{"formula": "Mn₂CAs₂O₂", "sg": "C2/m", "xc": "HSE06", "net magnetization [μB per atom]": 0.00}
{"formula": "EuAuBi", "sg": "P63/mmc", "case": "on the lattice of EuCuBi", "xc": "PBEsol+SOC", "net magnetization [μB per atom]": 2.32}
{"formula": "Ni₃In", "sg": "P6₃/mmc", "case": "under biaxial strain of +4.5% in the (0001) plane, other dimensions fixed", "xc": "PBEsol", "net magnetization [μB per atom]": 0.13}
{"formula": "Zr₂Ti₂CrN₅", "sg": "Cm", "case": "120° spin-spiral state", "xc": "LDA", "net magnetization [μB per atom]": 0.00}
{"formula": "InMn₂Rh₃", "sg": "P4/mmm", "case": "+1.6% uniaxial deformation along [001]", "xc": "PBEsol+SOC", "net magnetization [μB per atom]": 1.37}
{"formula": "MnIrCoSn", "sg": "F4̄3m", "xc": "r2SCAN", "net magnetization [μB per atom]": 1.28}
{"formula": "PtCo₂Ni₉", "sg": "P4/mmm", "case": "under 4 GPa", "xc": "LDA+SOC", "net magnetization [μB per atom]": 0.76}
{"formula": "FeCo₂PtN", "sg": "P4/mmm", "xc": "PBEsol", "net magnetization [μB per atom]": 1.18}
{"formula": "Fe₂CoMn₃", "sg": "P2/m", "case": "biaxial ε∥ = -1%, (010) plane", "xc": "r2SCAN", "remark": "doubtful", "net magnetization [μB per atom]": 0.00}
{"formula": "NpBr₄", "sg": "I4₁/amd", "case": "under biaxial strain of +2.25% in the (100) plane, other dimensions fixed", "xc": "PBEsol", "net magnetization [μB per atom]": 0.60}
{"formula": "V₂ZrCo₃", "sg": "P4/mmm", "xc": "vdW-DF-cx", "net magnetization [μB per atom]": 0.24}
{"formula": "USn", "sg": "P6₃/mmc", "xc": "PBEsol", "net magnetization [μB per atom]": 1.40}
{"formula": "CoNi₂", "sg": "Cmcm", "xc": "PBEsol", "net magnetization [μB per atom]": 0.99}
{"formula": "RbMoTeO₆", "sg": "P3̄1m", "xc": "PBEsol", "net magnetization [μB per atom]": 0.04}
{"formula": "MgCo₂O₃", "sg": "Cmmm", "xc": "HSE06", "net magnetization [μB per atom]": 0.33}
{"formula": "CoNi₈", "sg": "I4/mmm", "xc": "r2SCAN", "net magnetization [μB per atom]": 0.84}
{"formula": "CoAg₂Cu", "sg": "P4/mmm", "xc": "LDA", "net magnetization [μB per atom]": 0.43}
{"formula": "Sr₃Mn₂O₅", "sg": "Immm", "xc": "PBEsol", "net magnetization [μB per atom]": 0.67}
{"formula": "Mn2BiSb3", "sg": "Fmm2", "case": "on the lattice of Ti2BiSb3", "xc": "r2SCAN", "net magnetization [μB per atom]": 1.17}
{"formula": "FeNi₃", "sg": "I4/mmm", "lab value": "FeNi3 (Pm-3m): saturation moment per atom 1.183 μB (magnetic induction)", "xc": "r2SCAN+rVV10", "net magnetization [μB per atom]": 1.27}
{"formula": "Hf2TiCrN4", "sg": "Pmm2", "case": "-0.8% biaxial strain in the (100) plane", "xc": "LDA", "net magnetization [μB per atom]": 0.23}
{"formula": "Mn₂Pd₅Si", "sg": "Pbam", "xc": "vdW-DF2", "remark": "not the ground state", "net magnetization [μB per atom]": 1.17}
{"formula": "FeRuAu2O8", "sg": "I-4", "xc": "N12", "net magnetization [μB per atom]": 0.10}
{"formula": "Co₆PdGe₄", "sg": "P3m1", "xc": "HSE12", "net magnetization [μB per atom]": 0.94}
{"formula": "Hf₃Ru₂Fe", "sg": "P4/mmm", "case": "under 12 GPa", "xc": "PBEsol", "net magnetization [μB per atom]": 0.03}
{"formula": "CrHfF6", "sg": "I4/mmm", "case": "at 6 GPa", "xc": "PBEsol", "net magnetization [μB per atom]": 0.50}
{"formula": "Mo₂V₂FeCoGa₂", "sg": "P4̄m2", "xc": "BEEF-vdW", "net magnetization [μB per atom]": 0.37}
{"formula": "MnNi₂", "sg": "C2/m", "case": "+1.5% uniaxial deformation along [010]", "xc": "r2SCAN", "net magnetization [μB per atom]": 0.00}
{"formula": "ReNiSn", "sg": "P4̄3m", "case": "under 20 GPa", "xc": "MS0", "net magnetization [μB per atom]": 0.10}
{"formula": "RuGaCl6", "sg": "R-3", "xc": "LDA", "net magnetization [μB per atom]": 0.03}
{"formula": "HfSnVS₆", "sg": "P312", "xc": "vdW-DF-C09", "net magnetization [μB per atom]": 0.08}
{"formula": "CrRh₃", "sg": "Pm3̄m", "xc": "r2SCAN", "net magnetization [μB per atom]": 0.43}